Calculated properties

Compound & Space group & Method & Result & lab value \\
\hline
Ni$_{2}$HfSi$_{2}$ & I4/mmm & RPA@r2SCAN & heat of formation -0.7 eV atom⁻¹ & - \\
LiAg3TiSeS3 & R3m & PBEsol & polycrystalline transverse sound velocity 1.798 km/s; Debye temperature Θ$_{D}$ from the average sound velocity 212.4 K & - \\
Ca2PbCl6 & C2/m & rVV10 & V/N 27 Å3/atom & - \\
PdPt$_{8}$ & I4/mmm & EAM (force field) & bulk modulus B 284 GPa & - \\
YScAl2N4 & P4/mmm & HSE06 & computed band gap 1.8 eV & - \\
cerium oxytelluride & P$\bar{3}$m1 & SOGGA & V/N 20 Å3/atom & Ce2O2Te (I4/mmm): volume 21.38 Å³/atom (diffraction) \\
AuPbBi & F-43m & rev-vdW-DF2 & V/N 30 Å3/atom & - \\
Ga5AsSb4 & I-4m2 & PET-MAD-S 1.6 (machine-learned potential) & wavenumber of the lowest-lying optical phonon at the Brillouin zone centre (negative if imaginary) 49.49 cm-1; lattice thermal conductivity (κ$_{xx}$ + κ$_{yy}$ + κ$_{zz}$)/3 at 300 K 22.41 W m⁻¹ K⁻¹; basal-plane (⊥ c) lattice thermal conductivity at T = 300 K 25.28 W m⁻¹ K⁻¹; directionally averaged lattice thermal conductivity at 300 K without isotope scattering 22.80 W m⁻¹ K⁻¹ & - \\